DFT (PBE) predicts that the TiSiC2(10-10) surface (P63mc) (thickness t = 11.1 Å) has a surface energy σ of 1.73 J/m2.

MACE-MPA-0 (machine-learned potential) predicts that a neutral O-site vacancy (V_{O}) (site 3 of 4) in ordered YTa0.5Nb0.5O4 (C2) (relative to the pure elements, supercell of 24 atoms) has a ΔE_f of 6.22 eV.

DFT (PBE) gives the CoPdNi2(010) surface (C2/m) (thickness t = 3.9 Å) a surface energy σ of 1.97 J/m2.

In the lab, TaSi2 (P6222) shows a band gap of 0 eV (a metal, no gap). RPBE gives tantalum disilicide (I4/mmm) a calculated bandgap energy of 0.00 eV.

Experimentally, bulk Ta2O5 (Amm2) has a band gap of 4.0 eV (powder, diffuse reflectance). PBE0@PBE gives the tantala(110) surface (Cmmm) (thickness t = 3.7 Å) a calculated minimum direct band gap of 5.478 eV.

DFT (PBEsol) predicts that HfPt2Se5Te (Cm) has a ΔH_f of -0.62 eV/atom.

In experiments on AlAs (F-43m), the ionisation energy is 6 eV. PBE+D3(BJ) predicts that the wurtzite aluminum arsenide(10-10) surface (P63mc) (thickness t = 13.8 Å) has an E_vac − E_VBM of 5.23 eV.

r2SCAN meta-GGA predicts that Al substituting for Nb in SnNbS4 (P3m1) (1 in 4) has a DOS within ~0.4 eV of E_F of 0.220 states/eV per atom.

DFT (PBE) gives neutral antisite Ge on the Si sublattice (Ge_{Si}) (site 3 of 13) in GeSi13 (Cm) (Si-rich limit, 42-atom supercell) (remark: doubtful: it includes the strain energy of another functional's geometry) a ΔE_f of -0.05 eV.

PET-OMat-S (machine-learned potential) gives WAlN2 (P3m1) (remark: without LO-TO splitting) a highest-frequency Γ mode without LO–TO splitting of 759 cm⁻¹.

RPBE predicts that the Li2FCl(11-20) surface (P3m1) (thickness t = 14.2 Å) has an electron affinity χ of 1.66 eV.

PBE0@PBE predicts that a (110) slab of indium phosphide (around 8 angstroms thick, outermost phosphorus swapped out for arsenic) has a calculated bandgap energy of 2.44 eV.